Y4Se3 (space group R-3m, #166) by PET-OMat-S (machine-learned potential) → elastic constant C44 45.44 GPa, VRH Poisson's ratio 0.292, longitudinal wave velocity of the polycrystalline aggregate 4.447 km s⁻¹, polycrystalline transverse sound velocity 2.412 km s⁻¹, elastic Debye temperature θ_D 270.9 K
BN (space group F-43m), -2.4% biaxial strain in the (001) plane, other dimensions held by revPBE+D3(BJ) → direction-averaged optical dielectric constant 4.579; vs experiment: unstrained BN (F-43m): electronic permittivity = 4.46
Ag3AsO4 (space group P-43n), on the lattice of Ag3PO4 by r²SCAN → nearest-neighbor distance averaged over all atoms 1.930 Å, average of the 4 shortest interatomic distances from the As site 1.702 Å
Rb3K3Au2O2 (space group P-4m2, #115) by SevenNet-0 (machine-learned potential) → ΔH_f -0.75 eV per atom
CsCl-type GdCu by PBE → volume 21.7 A^3/atom; vs experiment: volume = 21.47 Å³/atom (diffraction)
AgCuAu2Sn2 (space group Cmcm, #63), +2.4% (001) biaxial strain by PET-OMat-S (machine-learned potential) → volume 20.4 A^3/atom
ScInN2 (space group Cm, #8), under uniaxial strain of -3.6% in the [100] direction, other dimensions fixed by PBE → harmonic average of the effective mass of holes over crystal directions 0.948 m_0
SiSn (space group Fmmm, #69) by GFN1-xTB (tight binding) (remark: doubtful: it relaxed to a cell whose proportions differ from the given one's by over 8%) → volume 27.8 A^3/atom
Ge2Si3C5 (space group R3m, #160) by LDA → electronic density of states near the Fermi level (within about 0.2 eV) 0.126 states/eV per atom
Li2SnF6 (space group P-31m), +0.5% uniaxial strain along [11-20] by PBE → static relative permittivity 8.0
KCaI3 (space group P4/mbm, #127), with the lattice vectors of KSrI3 by r²SCAN → nearest-neighbor distance averaged over all atoms 3.346 Å, average of the 6 shortest interatomic distances from the Ca site 3.206 Å
MnFePt3Ni3 (space group P-4m2) by PBEsol → density ρ 14.25 g cm⁻³, nearest-neighbor distance averaged over all atoms 2.591 Å, lattice constant a 3.689 Å, c 7.464 Å, average of the 12 shortest interatomic distances from the Pt site 2.627 Å
Ta2NbN3 (space group P-6m2, #187) by PBE (remark: doubtful: it includes the strain energy of another functional's geometry) → total energy minus that of the Imm2 configuration in which 50% of pairs are unlike 0.654 meV per atom
hexagonal diamond Si by PBE → elastic constant C33 206.1 GPa, elastic constant C44 48.97 GPa, VRH Poisson's ratio 0.218, calculated Vickers hardness (empirical relation) 9.331 GPa, longitudinal wave velocity of the polycrystalline aggregate 8.663 km s⁻¹, polycrystalline transverse sound velocity 5.202 km s⁻¹; vs experiment: Si (Fd-3m): Poisson's ratio = 0.23 (polycrystal), longitudinal speed of sound = 8.95 km/s (298 K, isotropic average from elastic moduli), transverse speed of sound = 5.41 km/s; Si (cubic, Fd-3m): Knoop hardness = 1150 kgf/mm² (298 K)
BaCaZr2O6 (space group Amm2, #38) by PBEsol → m_e* 0.73 m_0
ZrTi3Si3Ge (space group Pm), -4.5% biaxial strain in the (001) plane by PET-OMat-S (machine-learned potential) → volume 15.3 A^3/atom
GeSi3O8 (space group Cmmm), +1.6% biaxial strain in the (001) plane by PBE → calculated smallest valence-to-conduction band gap at the same k-point 3.753 eV
Ga2CCl2 (space group P-3m1, #164) by LDA → electronic density of states near the Fermi level (within about 0.2 eV) 0.118 states/eV per atom
CuPSe2 (space group R3m) by PBE → lattice constant a 4.257 Å, c 17.18 Å, density ρ 4.665 g cm⁻³, nearest-neighbor distance averaged over all atoms 2.357 Å
HfSnSi2O8 (space group Pm, #6) by PBEsol → lattice constant a 4.447 Å, cell length b 2.965 Å, c 9.114 Å, density ρ 6.650 g cm⁻³, nearest-neighbor distance averaged over all atoms 1.862 Å, conventional-cell β 90.00 degrees
hexagonal GeSb2Te4 (space group R-3m, #166) by WC → electronic density of states near the Fermi level (within about 0.2 eV) 0.302 states/eV per atom
Bi2RuFeO6 (space group R3), +1% biaxial strain in the (0001) plane by r²SCAN → net magnetic moment μ 0.49 Bohr magnetons per atom
SrSnSe2 (space group P4/mmm, #123) by PBE → density ρ 5.095 g cm⁻³, nearest-neighbor distance averaged over all atoms 3.096 Å
rock salt AgBr (space group Fm-3m, #225) by r²SCAN → harmonic average of the effective mass of holes over crystal directions 0.575 m_0; vs experiment: hole mass = 1.71 m_e (single crystal, polaron mass; one of two values from band anisotropy, cyclotron resonance)